r2SCAN predicts that CsSbCl4 [P2/c, monoclinic] has an electronic contribution to the dielectric constant from r2SCAN of 3.19.

r2SCAN gives yavapaiite-type BaGe(PO4)2 an electronic contribution to the dielectric constant from r2SCAN of 2.85.

r2SCAN predicts that carbon dioxide [P4_2/mnm, tetragonal] has an electronic contribution to the dielectric constant from r2SCAN of 2.03.

r2SCAN predicts that Zn2ScSbO6 [R3] has an electronic contribution to the dielectric constant from r2SCAN of 4.22.

r2SCAN predicts that LuGaO3 [P6_3cm, hexagonal] has an electronic contribution to the dielectric constant from r2SCAN of 3.97.

r2SCAN gives LaGaSe2 [R-3m] an electronic contribution to the dielectric constant from r2SCAN of 8.19.

r2SCAN gives BaAg2S2 [P-3m1, trigonal] an electronic contribution to the dielectric constant from r2SCAN of 6.42.

r2SCAN predicts that Sb2Se2S [Pnma, orthorhombic] has an electronic contribution to the dielectric constant from r2SCAN of 12.58.

r2SCAN gives ordered CdTe0.75Se0.25 [Pmm2, orthorhombic] an electronic contribution to the dielectric constant from r2SCAN of 7.32.

r2SCAN gives In3AsTeSe2 [Cm, monoclinic] an electronic contribution to the dielectric constant from r2SCAN of 8.40.

r2SCAN gives Pb3O2Br2 [Pnma, orthorhombic] an electronic contribution to the dielectric constant from r2SCAN of 4.95.

r2SCAN predicts that ordered Cd0.8Zn0.2Se [R3m, rhombohedral] has an electronic contribution to the dielectric constant from r2SCAN of 6.58.

r2SCAN gives ordered ZnTe0.25Se0.75 [R3m, rhombohedral] an electronic contribution to the dielectric constant from r2SCAN of 6.83.

r2SCAN gives ordered Hg0.25Cd0.75S [P-43m, cubic] an electronic contribution to the dielectric constant from r2SCAN of 6.25.

r2SCAN gives ordered CdSe0.2S0.8 [R3m, rhombohedral] an electronic contribution to the dielectric constant from r2SCAN of 5.70.

r2SCAN gives Cd4SeS3 [P-43m] an electronic contribution to the dielectric constant from r2SCAN of 5.75.

r2SCAN gives AuScO2 [P6_3/mmc, hexagonal] an electronic contribution to the dielectric constant from r2SCAN of 6.61.

r2SCAN gives BaLa2ZnS5 [I4/mcm, tetragonal] an electronic contribution to the dielectric constant from r2SCAN of 6.25.

r2SCAN predicts that SrSn3Se4 [Pm, monoclinic] has an electronic contribution to the dielectric constant from r2SCAN of 12.63.

r2SCAN gives CaY2Te4 [P2/m, monoclinic] an electronic contribution to the dielectric constant from r2SCAN of 7.14.

r2SCAN predicts that Ti3Sn2O10 [Cmm2, orthorhombic] has an electronic contribution to the dielectric constant from r2SCAN of 5.60.

r2SCAN predicts that Rb3YO3 [C2/m] has an electronic contribution to the dielectric constant from r2SCAN of 2.87.

r2SCAN gives Be2Ge2AsP3 [C2] an electronic contribution to the dielectric constant from r2SCAN of 9.96.

r2SCAN gives orthorhombic strontium zirconate [Pnma, orthorhombic] an electronic contribution to the dielectric constant from r2SCAN of 4.25.

r2SCAN predicts that KMgBO3 [P213] has an electronic contribution to the dielectric constant from r2SCAN of 2.37.

r2SCAN gives MgZrO3 [R3c] an electronic contribution to the dielectric constant from r2SCAN of 4.02.

r2SCAN predicts that Mg2VO4Cl [Pbcm, orthorhombic] has an electronic contribution to the dielectric constant from r2SCAN of 3.10.

r2SCAN predicts that Sr3SbBO3 [P6_3/mmc, hexagonal] has an electronic contribution to the dielectric constant from r2SCAN of 4.73.

r2SCAN gives RbYBr4 [C2/c, monoclinic] an electronic contribution to the dielectric constant from r2SCAN of 2.53.

r2SCAN gives YSc5N6 [C2/m, monoclinic] an electronic contribution to the dielectric constant from r2SCAN of 10.17.

r2SCAN gives Cu2CdSiTe2Se2 [Fmm2, orthorhombic] an electronic contribution to the dielectric constant from r2SCAN of 9.74.

r2SCAN gives rhombohedral barium titanate an electronic contribution to the dielectric constant from r2SCAN of 5.24. Measurements on BaTiO3 (tetragonal perovskite, P4mm) find an electronic permittivity of 5.3 (single crystal, ellipsometry).